At the MS2 level, orthorhombic ordered Sn₀.₁₂₅Si₀.₈₇₅ in Pmm2, #25 shows a calculated band gap Eg of 0.66 eV.
At the GGA-PBEsol level, tetragonal Pd₅ScSi in P4/mmm, #123 shows a calculated band gap Eg of 0.00 eV.
According to r2SCAN+SOC, hexagonal Al₃Mo₄ in P6/mmm, #191 (on the lattice of Nb4Al3) has a calculated band gap Eg of 0.00 eV.
According to HSEsol, tetragonal ordered Co₂NiAl₀.₅In₂.₅ in I4/mmm, #139 has a calculated band gap Eg of 0.00 eV.
At the HSE06 level, monoclinic Ti₂LaNaO₆ in C2/m, #12 shows a calculated band gap Eg of 5.32 eV.
According to r²SCAN, cubic Sn₃BaTe₄ in Pm3̄m, #221 has a calculated band gap Eg of 0.51 eV.
At the r2SCANh level, monoclinic MgP₄ in P2₁/c, #14 shows a calculated band gap Eg of 1.25 eV.
According to GGA-PBEsol, cubic Ra₂NaO₆Br in Fm3̄m, #225 (-0.5% biaxial strain in the (001) plane) has a calculated band gap Eg of 0.77 eV.
At the MS-B86bl level, In2GaAlAs4 in I-4 shows a calculated band gap Eg of 0.55 eV.
At the HSE06 level, monoclinic BaCO3 in P21/m shows a calculated band gap Eg of 6.27 eV.
At the rMGGAC level, cubic NiIrSrBaO₆ in F4̄3m, #216 shows a calculated band gap Eg of 0.87 eV.
According to TM, cubic NiIrBa₂O₆ in Fm3̄m, #225 has a calculated band gap Eg of 0.36 eV.
At the WC level, tetragonal Hg₃La₂Ca in P4/mmm, #123 shows a calculated band gap Eg of 0.00 eV.
According to r²SCAN, orthorhombic TiPtGeSi in Pmn2₁, #31 has a calculated band gap Eg of 0.00 eV.
At the TPSSh level, orthorhombic InBr in Cmcm, #63 shows a calculated band gap Eg of 1.44 eV. As measured, it has a band gap of 2.13 eV (an indirect exciton gap, at 2 K, by wavelength-modulated absorption, on a single crystal).
At the GW (G0W0@PBE) level, tetragonal CdAs₂ in I4₁22, #98 shows a calculated band gap Eg of 0.65 eV. As measured, it has a band gap of 1.0 eV (tetragonal).
According to LDA, orthorhombic Al₂Ga₃InP₆ in Pmm2, #25 has a calculated band gap Eg of 1.22 eV.
At the HSE06 level, cubic ordered Mg₀.₂₅Zn₀.₇₅S in P4̄3m, #215 shows a calculated band gap Eg of 3.59 eV. Experimentally, Mg0.25Zn0.75S (alloy, P63mc) has a band gap of 3.95 eV (film, 300 K, optical transmission).
At the PBE0 level, orthorhombic AuFrSe in Cmcm, #63 (on the lattice of FrAuS) shows a calculated band gap Eg of 2.79 eV.
At the HSE06 level, tetragonal PdPtFe₂ in P4/mmm, #123 (+1.6% biaxial strain in the (001) plane) shows a calculated band gap Eg of 0.00 eV.
At the HSE06 level, orthorhombic ordered MgS₀.₂₅Te₀.₂₅Se₀.₅ in Amm2, #38 shows a calculated band gap Eg of 2.63 eV.
According to GGA-PBEsol, rhombohedral NbAu₃SeTe₃ in R3m, #160 has a calculated band gap Eg of 0.82 eV.
According to HSE06, rhombohedral Cu₃K₂CsAs₂ in R3̄m, #166 (at 8 GPa) has a calculated band gap Eg of 1.46 eV.
At the HISS level, tetragonal PdIr₃Y₄ in P4/mmm, #123 shows a calculated band gap Eg of 0.00 eV.
At the HISS+SOC level, trigonal VTa₃Hf₂C₆ in P3̄m1, #164 shows a calculated band gap Eg of 0.00 eV.
At the HISS level, orthorhombic InRh₂Y₂ in Immm, #71 shows a calculated band gap Eg of 0.00 eV.
According to r²SCAN, tetragonal Ni₂RhSc in P4/mmm, #123 (on the lattice of ScRhPt2) has a calculated band gap Eg of 0.00 eV.
At the r2SCANh level, tetragonal ordered Mg₀.₅Hg₀.₅S in I4̄2d, #122 shows a calculated band gap Eg of 2.29 eV.
According to HSE06, NaAl2BiO6 in R3 (on the lattice of NaTi2BiO6) has a calculated band gap Eg of 1.85 eV.
At the GW (G0W0@HSE06) level, monoclinic ordered CdBr₂.₅Cl₀.₅ in C2, #5 shows a calculated band gap Eg of 5.16 eV.
At the optPBE-vdW level, tetragonal ordered CuIn₀.₅Ga₀.₅ in P4/mmm, #123 shows a calculated band gap Eg of 0.00 eV.
According to HSE06, monoclinic ordered BeZnTe₁.₅S₀.₅ in Pm, #6 has a calculated band gap Eg of 1.85 eV.